DFT results

crystal & space group & case & expt. & functional & volume [Å³/atom] \\
\hline
PbF2 & Fm-3m & - & volume 17.38 Å³/atom (diffraction) & DFT (LDA) & 16.1 \\
zinc-blende InSb & F-43m & - & volume 34.12 Å³/atom (diffraction) & TPSS & 36.0 \\
w-AlN & - & - & volume 10.43 Å³/atom (diffraction) & DFT (PBE) & 10.7 \\
wurtzite GaN & - & under biaxial strain of -2.25% in the (0001) plane & unstrained GaN (P63mc): volume 11.52 Å³/atom (diffraction) & GFN1-xTB (tight binding) & 12.5 \\
antifluorite Mg₂Pb & - & - & volume 26.38 Å³/atom (293 K, diffraction) & AM05 & 27.1 \\
B1 HfC & - & - & - & SCAN & 12.4 \\
C1 N1 Nb1 Ti1 & P3m1 & - & - & DFT (PBE) & 10.8 \\
BaAlSi & P-6m2 & - & - & DFT (PBEsol) & 26.9 \\
body-centered cubic Ag & - & - & Ag (Fm-3m): volume 16.87 Å³/atom (diffraction) & EAM (force field) & 17.2 \\
niobium tungsten germanide NbWGe₄ & P4/mmm & - & - & MACE-MPA-0 (machine-learned potential) & 16.0 \\
diamond (C) & - & under biaxial strain of +2% in the (001) plane & unstrained C (Fd-3m): volume 5.67 Å³/atom (diffraction) & GFN1-xTB (tight binding) & 5.7 \\
Ag-Pb compound AgPb₃ & Pm3̄m & - & - & TPSS & 27.2 \\
Cu3Au-type PtCu₃ & - & - & - & EAM (force field) & 11.8 \\
CsCl-type LiAg & Pm-3m & +1% biaxial strain in the (110) plane & unstrained LiAg (Pm-3m): volume 15.90 Å³/atom (diffraction) & PET-OMat-S (machine-learned potential) & 16.3 \\
rock-salt PbSe & Fm3̄m & -2% uniaxial deformation along [001] & unstrained PbSe (Fm-3m): volume 28.45 Å³/atom (120 K, diffraction) & GFN1-xTB (tight binding) & 25.5 \\
zinc-blende AlAs & - & at 6 gigapascals & AlAs (F-43m) at ambient pressure: volume 22.67 Å³/atom (diffraction) & PET-MAD-S 1.6+D3(BJ) (machine-learned potential) & 21.0 \\